Simulation summary

When kotulskite (PdTe) (P63/mmc) (+1.2% uniaxial strain along [1-100]) is calculated with PET-OMat-S (machine-learned potential), the energy relative to the unstrained structure is 0.579 meV atom⁻¹ and the axial stress under uniaxial loading (tensile positive) is 0.721 GPa.
We ran AM05 on Ca$_{3}$CuAl$_{3}$Ge$_{2}$ (P$\bar{6}$2m) and found that its D(E) averaged from about 0.2 eV below to about 0.2 eV above E$_{F}$ is 0.235 states/eV per atom.
We ran rVV10 on Hf$_{2}$SnSe$_{4}$Te$_{2}$ (C2/m) and found that its average nearest-neighbor distance around Hf (CN = 6) is 2.814 Å and its average nearest-neighbor distance around Sn (CN = 6) is 2.831 Å.
When SrHfCoAs2 (I-4m2) is calculated with r2SCAN, the formation energy per atom is -0.90 eV per atom.
When hexagonal diamond silicon (P6$_{3}$/mmc) ((11$\bar{2}$0)-plane biaxial strain: -1%) is calculated with SCAN, the calculated E$_{g}$ (direct) is 1.298 eV. Experiment gives unstrained Si (Fd-3m) a smallest direct gap of 3.4 eV (300 K).
When In$_{6}$BP$_{4}$As$_{3}$ (R3m) is calculated with PET-OMat-S (machine-learned potential), the elastic stiffness c44 is 26.94 GPa, the Poisson's ratio ν$_{H}$ in the Hill approximation is 0.293, the empirical-model Hv is 4.190 GPa, the v$_{L}$ (polycrystal) is 4.419 km/s, the shear sound speed (polycrystalline) is 2.390 km/s and the elastic Debye temperature θ$_{D}$ is 269.5 K.
When CuAgSn (R-3m) is calculated with HSE03, the calculated E$_{g}$ is 0.00 eV.
When ZrZnGa$_{2}$ (P4/mmm) is calculated with SevenNet-l3i5 (machine-learned potential), the cell volume per atom is 17.0 A^3/atom.
We ran HSE06 on cesium silver bismuth bromide double perovskite ((001)-plane biaxial strain: +1.5%) and found that its cell volume per atom is 37.8 A^3/atom.
We ran PBEsol on Cu$_{2}$AuIn$_{2}$ (P3m1) and found that its lowest optical phonon frequency at Γ (imaginary shown as negative) is 61.48 1/cm, its ρ$_{ph}$(300 K) in the ab plane is 6.774 μΩ-cm, its phonon-limited resistivity along the c axis at 300 K is 11.18 μΩ-cm, its e-ph coupling constant is 0.309 and its electron mean free path λ (300 K) is 15.52 nm.
When TaRu$_{2}$Ag (I$\bar{4}$m2) is calculated with r2SCAN, the calculated E$_{g}$ is 0.00 eV.
We ran HSE06 on SnSiGe$_{2}$ (Pmc2$_{1}$) and found that its calculated E$_{g}$ is 0.34 eV.
We ran r2SCAN on MoNi$_{3}$ (R$\bar{3}$m) and found that its formation energy per atom is 0.19 eV per atom.
We ran r2SCAN on In2Ga2P3Sb (R3m) and found that its a is 4.139 Å, its c is 40.64 Å, its volumetric mass density is 4.823 g cm⁻³ and its average nearest-neighbour interatomic distance is 2.487 Å.
We ran RPA@r²SCAN on TaNbAsP (Imm2) and found that its formation energy per atom is -0.87 eV per atom.
We ran MACE-MPA-0 (machine-learned potential) on SrCaTi$_{2}$SnO$_{8}$ (Cm) and found that its lowest optical phonon frequency at Γ (imaginary shown as negative) is -88.58 1/cm.
We ran MACE-MPA-0 (machine-learned potential) on rock salt zinc telluride and found that its cell volume per atom is 23.9 A^3/atom. Experimentally, ZnTe (F-43m) has a volume of 28.22 Å³/atom (diffraction).
We ran r2SCAN on CrMo2Pt6Zn3 (Cmmm) (remark: not the ground state) and found that its formation energy per atom is -0.47 eV per atom.
When VS2 (R-3m) (on the lattice of TaS2) is calculated with TM, the net magnetic moment μ is 0.33 Bohr magnetons per atom.
When HfZr2N (C2) (-1% uniaxial strain along [100]) is calculated with r2SCAN, the lowest optical phonon frequency at Γ (imaginary shown as negative) is 87.76 1/cm.
When Ba$_{2}$N$_{2}$Br (C2/c) (uniaxial ε_[100] = -2.4%, ε$_{⊥}$ = 0) is calculated with r2SCAN, the D(E) averaged from about 0.2 eV below to about 0.2 eV above E$_{F}$ is 0.442 states/eV per atom, the energy relative to the unstrained structure is 3.090 meV atom⁻¹ and the axial stress under uniaxial loading (tensile positive) is -1.694 GPa.
We ran MS-PBEl on Mg$_{2}$Cd$_{5}$STe$_{6}$ (R3m) ((0001)-plane biaxial strain: +1.2%) and found that its calculated E$_{g}$ is 0.78 eV.
We ran PBEsol on Sc$_{3}$Co$_{2}$Ga (P4/mmm) (-3.6% uniaxial strain parallel to [001]) (remark: doubtful) and found that its energy relative to the unstrained structure is 6.542 meV atom⁻¹.
We ran PET-MAD-S 1.6 (machine-learned potential) on Zr$_{2}$InB$_{2}$ (Cmmm) (remark: doubtful: it relaxed to a cell whose proportions differ from the given one's by over 8%) and found that its compression modulus is 108 GPa.